TASK run on CsKS [Pnma] finished: photon energy at which the absorption coefficient reaches 10 μm⁻¹ = 5.544 eV, reflectivity R(λ = 589 nm) = 7.252 %, refractive index at 589 nm = 1.737, k (589 nm) = 0.000, refractive index at 193 nm = 2.221, k (193 nm) = 0.838
DFT (LDA) run on CoSe, selenium-site arsenic in a sheet, substituted fraction x = 1/18 (remark: doubtful: it includes the strain energy of another functional's geometry) finished: substitution energy = 0.52 eV
hybrid DFT (HSE06) run on KBa3Ru2O9 [P-3m1], oxygen-site phosphorus (5-fold site), substituted fraction x = 1/18 (remark: not the ground state; doubtful: it includes the strain energy of another functional's geometry) finished: substitution energy = 3.57 eV
DFT-PBEsol run on Ag2AuVTe4 [P-42m] finished: photon energy at which the absorption coefficient reaches 10 μm⁻¹ = 1.169 eV, reflectivity R(λ = 589 nm) = 33.76 %, refractive index at 589 nm = 2.419, k (589 nm) = 1.708, refractive index at 193 nm = 2.028, k (193 nm) = 2.021
DFT-PBEsol run on CaFeC [P4/nmm], (101) face, 12.6 Å thick film finished: density of states N(E) averaged over approximately EF ± 0.2 eV = 0.621 states/eV per atom
SevenNet-0+D3(BJ) (machine-learned potential) run on Li2TeCl6 [P-31m], 2D sheet, 1L finished: energy of cleavage = 0.17 J/m^2
DFT (r2SCAN) run on CaIn2TiO6 [R3], neutral titanium-on-indium antisite (site 1 of 2), 40-site supercell finished: total spin magnetic moment of the cell = 0.926 μB, largest local spin magnetic moment μ_spin = 0.189 μB
MACE-MPA-0 (machine-learned potential) run on Y3ZnAl2 [P-3m1] finished: volume per atom = 23.5 Å³/atom
DFT (r2SCAN) run on Zr2MoGe6 [C222], (001) face, 20.6 Å thick film (remark: doubtful) finished: density of states N(E) averaged over approximately EF ± 0.2 eV = 0.383 states/eV per atom
OFR2 run on Co4Pd3Ni3 [P3m1], nickel-site copper (next to 9 Ni and 3 Pd), 16.7% Cu doping finished: density of states N(E) averaged over approximately EF ± 0.4 eV = 1.070 states/eV per atom, DOS spin polarization near EF = -65.50 %, total spin magnetic moment of the cell = 19.58 μB, largest local spin magnetic moment μ_spin = 1.940 μB
DFT-PBEsol run on CeNi2P2 [I4/mmm], neutral cerium monovacancy, relative to the pure elements, supercell of 25 atoms finished: formation energy = 4.04 eV
DFT-PBEsol run on Cd2OSe [I-42d] finished: volume per atom = 21.2 Å³/atom
DFT-PBEsol run on hematite (Fe2O3), (11-20) face, 4.7 Å thick film (remark: doubtful: the cells may be in different spin or electronic states, so their differences needn't come from the stated change) finished: specific surface energy = 1.24 J/m^2; vs experimental value: Fe2O3 (R-3c): mean surface energy = 1.35 J/m² (300 K)
HISS run on InZnVF6 [P312], (11-20) surface, 5.3 Å film finished: total magnetic moment per atom = 0.22 μB per atom
DFT-PBEsol run on ordered In0.25Al0.75As0.5Sb0.5 [P3m1], (11-20) face, 8.5 Å thick film finished: ionisation energy = 5.01 eV
hybrid DFT (HSE06) run on monoclinic Sr2CaWO6 finished: calculated largest gap near EF = 4.704 eV, calculated energy separation between the highest filled and lowest empty states = 4.704 eV; vs experimental value: band gap = 3.51 eV (double perovskite, powder, optical gap quoted from earlier work)
DFT-PBEsol run on Na2Li2HfO4 [C2/m], neutral sodium monovacancy, 27-site supercell finished: total spin magnetic moment of the cell = 1 μB, largest local spin magnetic moment μ_spin = 0.176 μB
TM run on SrSc2In3 [P4/mmm], indium-site lead (14-fold site), substituted fraction x = 1/12 finished: density of states N(E) averaged over approximately EF ± 0.4 eV = 0.753 states/eV per atom
LAK run on FeAl2Cd4 [C2/m] finished: density of states N(E) averaged over approximately EF ± 0.4 eV = 0.367 states/eV per atom, DOS spin polarization near EF = -28.60 %, largest local spin magnetic moment μ_spin = 2.504 μB
MS-B86bl run on ordered GaAs0.375Sb0.625 [P1], neutral arsenic monovacancy (site 1 of 3), 32-site supercell finished: density of states N(E) averaged over approximately EF ± 0.4 eV = 0.121 states/eV per atom
PET-MAD-S 1.6 (machine-learned potential) run on Ag3AsO4 [P-43n], Ti substituting for As, 1 in 4 finished: substitution energy = -4.36 eV
hybrid DFT (HSE06) run on ordered Cs1.5K0.5AgSb [Pm], neutral antimony-on-silver antisite, 32-site supercell finished: average outward movement of the atoms coordinating the defect site = -0.112 Å, largest atomic shift in the host crystal = 0.654 Å
DFT (r2SCAN) run on ordered PbS0.625Se0.375 [Pm], sulfur-site chlorine (site 2 of 5), substituted fraction x = 1/10 finished: substitution energy = -0.09 eV
DFT-PBEsol run on MnPd5Ga [P4/mmm], Ni substituting for Pd (12-fold site), 1 in 20 finished: length of lattice vector a = 3.923 Å, lattice constant c = 6.792 Å, average distance from the dopant site to its 12 nearest neighbors = 2.701 Å, relative change in mean atomic volume = -0.945 %
HISS run on VNbO4 [Cmm2], (100) surface, 9.9 Å film finished: work function φ = 4.67 eV
hybrid DFT (HSE06) run on Co4Pd3Pt3Ni2 [P1] finished: calculated Eg = 0.00 eV
PBE0 run on BaCoTaO5 [C2/c] finished: calculated largest gap near EF = 3.164 eV, calculated energy separation between the highest filled and lowest empty states = 3.164 eV, largest local spin magnetic moment μ_spin = 3.040 μB
DFT-PBEsol run on SrCa2Zn9 [R-3m] finished: density of states N(E) averaged over approximately EF ± 0.4 eV = 0.411 states/eV per atom
hybrid DFT (HSE06) run on FeIr2Pt [I-4m2], (100) face, 3.8 Å thick film finished: total magnetic moment per atom = 1.13 μB per atom
DFT-PBEsol run on Y8P3S4 [C2/m], neutral phosphorus monovacancy (site 2 of 2), 30-site supercell finished: density of states N(E) averaged over approximately EF ± 0.4 eV = 0.408 states/eV per atom
vdW-DF-C09 run on ordered Hf0.25Zr0.75Re2 [P3m1] (remark: doubtful: it includes the strain energy of another functional's geometry) finished: heat of formation = -0.35 eV per atom
DFT (r2SCAN) run on Nb4N3 [Fmmm] finished: volume per atom = 11.9 Å³/atom